{"formula": "CoCuGaSb", "sg": "Pmc21", "case": "ε_biax = +1% in the (001) plane", "xc": "PW91", "computed band-gap energy [eV]": 0.00}
{"formula": "HfSnO4", "sg": "P4/mmm", "xc": "WC", "computed band-gap energy [eV]": 0.74}
{"formula": "AlP3N4", "sg": "P-6m2", "xc": "PBE+D3(BJ)", "computed band-gap energy [eV]": 0.00}
{"formula": "BaPbF4", "sg": "P4/nmm", "xc": "HSE06@PBE", "computed band-gap energy [eV]": 5.17}
{"formula": "Na3AsSe3", "sg": "P213", "xc": "HSE03", "computed band-gap energy [eV]": 2.68}
{"formula": "Al3InN4", "sg": "R-3m", "case": "at 20 GPa", "xc": "DFT (r2SCAN)", "computed band-gap energy [eV]": 3.98}
{"formula": "C14 Laves phase NbFe2", "xc": "PW91", "computed band-gap energy [eV]": 0.00}
{"formula": "19H-SiC", "sg": "P3m1", "case": "+0.5% biaxial strain in the (10-10) plane", "lab value": "unstrained SiC (6H, P63mc): band gap 3.05 eV (298 K)", "xc": "GFN1-xTB (tight binding)", "computed band-gap energy [eV]": 2.27}
{"formula": "BaSnO3", "sg": "P4/mmm", "case": "cell parameters taken from SrSnO3", "lab value": "unstrained BaSnO3 (perovskite, Pm-3m): band gap 3.1 eV", "xc": "HSE06@PBE", "computed band-gap energy [eV]": 2.85}
{"formula": "Pb3P2O8", "sg": "C2", "xc": "hybrid DFT (HSE06)", "computed band-gap energy [eV]": 4.97}
{"formula": "Al2NP", "sg": "R3m", "case": "uniaxial ε_[1-100] = +2%, ε⊥ = 0", "xc": "LAK", "remark": "doubtful: so small a gap may close between the k-points", "computed band-gap energy [eV]": 0.07}
{"formula": "B1 AlN", "case": "ε_biax = +1.6% in the (111) plane", "lab value": "unstrained AlN (wurtzite, P63mc): band gap 6.2 eV (298 K)", "xc": "hybrid DFT (HSE06)", "computed band-gap energy [eV]": 5.71}
{"formula": "layered perovskite Li2SrTa2O7", "sg": "I4/mmm", "lab value": "band gap 3.9 eV (powder, diffuse reflectance)", "xc": "GW (G0W0@PBE)", "computed band-gap energy [eV]": 3.65}
{"formula": "Ga3AlO6", "sg": "Cm", "case": "-1.6% biaxial strain in the (100) plane", "lab value": "Al0.5Ga1.5O3 (alloy, monoclinic beta, C2/m): band gap 5.15 eV (film, XPS energy loss onset)", "xc": "HSE06@PBE", "computed band-gap energy [eV]": 4.34}
{"formula": "SrVPb2", "sg": "I4/mmm", "xc": "DFT (PBE)", "computed band-gap energy [eV]": 0.00}
{"formula": "TiSnTe", "sg": "P3m1", "xc": "DFT (r2SCAN)", "computed band-gap energy [eV]": 0.00}
{"formula": "Al3V3N8", "sg": "P-6", "case": "uniaxial strain ∥ [1-100]: +1.6%", "xc": "DFT (PBEsol)", "computed band-gap energy [eV]": 0.00}
{"formula": "MgCd3Te4", "sg": "Cm", "case": "+1.2% biaxial strain in the (010) plane", "xc": "DFT (PBEsol)", "computed band-gap energy [eV]": 0.94}
{"formula": "InGaAl2O6", "sg": "Cm", "case": "ε_biax = +3% in the (010) plane", "xc": "DFT (PBEsol)", "computed band-gap energy [eV]": 2.26}
{"formula": "GaBiO4", "sg": "P3121", "xc": "DFT (r2SCAN)", "computed band-gap energy [eV]": 1.31}
{"formula": "LaScAlN3", "sg": "P3m1", "case": "cell parameters taken from YScAlN3", "xc": "DFT (PBEsol)", "computed band-gap energy [eV]": 0.00}
{"formula": "Ga2TeSe", "case": "nanosheet, uniaxial strain εxx = -1%, x ∥ shortest lattice vector", "xc": "HSE06@PBE", "computed band-gap energy [eV]": 1.79}
{"formula": "Sr2TiSnO6", "sg": "P4/mmm", "xc": "hybrid DFT (HSE06)", "computed band-gap energy [eV]": 3.36}
{"formula": "GaP", "sg": "R-3m", "case": "ε_biax = +3.6% in the (0001) plane", "lab value": "unstrained GaP (sphalerite): band gap 2.3 eV", "xc": "DFT (r2SCAN)", "computed band-gap energy [eV]": 1.07}